First-principles data

Within PBEsol, Rh2Ti2Y [I4/mmm, no. 139] is found to have a D(E) averaged from about 0.4 eV below to about 0.4 eV above EF of 0.898 states/eV per atom.
the (10-10) Sn2AgPd surface [P-3m1, no. 164] (10.8 Å film) was studied in HSE06, where its calculated band-gap energy equals 0.0 eV.
Within PBEsol, FeRu3Sc4 [I4/mmm, no. 139] is found to have a min. optical phonon freq. at Γ (imag. as negative) of 114.3 cm⁻¹.
Mo incorporated on the Ir sublattice in Ir3Sr5O12 [P-62m, no. 189] (1 in 6) was studied in PBEsol, where its spin polarization near the Fermi level equals -7.37 %, its net magnetic moment of the simulation cell (spin only) equals 1.587 μB and its largest local spin magnetic moment μ_spin equals 0.608 μB.
Hf incorporated on the Ti sublattice in AlTi2C MAX phase (1 in 16) was studied in r2SCAN, where its D(E) averaged from about 0.4 eV below to about 0.4 eV above EF equals 0.361 states/eV per atom.
The (010) surface of BaIn2Ga [Amm2] (10.1 Å film) was studied in PET-OMAD-S (machine-learned potential), where its surface energy γ equals 0.4 J/m².
Zr2RuOsFe2Sn2 [P-42m] was studied in PET-OMat-S (machine-learned potential), where its atomic volume equals 16 Å^3/atom.
Within r2SCAN, AuAcAsH [P3m1, no. 156] is found to have a unit-cell parameter a of 4.460 Å and a unit-cell edge length c of 4.679 Å.
V5S4 [I4/m, no. 87] was studied in r2SCAN, where its unit-cell parameter a equals 8.929 Å and its unit-cell edge length c equals 3.168 Å. In the lab, it shows a = 8.988, c = 3.224 Å (diffraction).
Within r2SCAN, Ta3NiS6 [P6322] is found to have a D(E) averaged from about 0.4 eV below to about 0.4 eV above EF of 0.358 states/eV per atom, a spin polarization near the Fermi level of 7.66 % and a largest local spin magnetic moment μ_spin of 1.173 μB.
Within N12, Ru incorporated on the Ta sublattice in monoclinic TaBiBa2O6 (1 in 4) is found to have a net magnetic moment of the simulation cell (spin only) of 3 μB and a largest local spin magnetic moment μ_spin of 1.923 μB.
Within PBEsol+DMFT, In substituting for Ni in L12 Ni3Fe [Pm-3m] (1 in 24) is found to have a largest lasting magnetic moment of any d shell in the paramagnetic regime of 2.566 μB and a maximum instantaneous local moment of a d shell of 2.771 μB.
Within r2SCAN, the neutral Au vacancy (site 2 of 5) in Zn3AgAu12 [P4/mmm, no. 123] (32-atom cell) is found to have a D(E) averaged from about 0.4 eV below to about 0.4 eV above EF of 0.272 states/eV per atom.
Within vdW-DF3-opt1, Au11PtSr [P-1, no. 2] is found to have a D(E) averaged from about 0.4 eV below to about 0.4 eV above EF of 0.292 states/eV per atom.
Within BEEF-vdW, LaPd2Ga [R-3m] is found to have a D(E) averaged from about 0.4 eV below to about 0.4 eV above EF of 0.593 states/eV per atom.
The (100) surface of Rh2CoSb [I4/mmm] (7.9 Å film) was studied in SCAN+rVV10, where its work function φ equals 4.6 eV.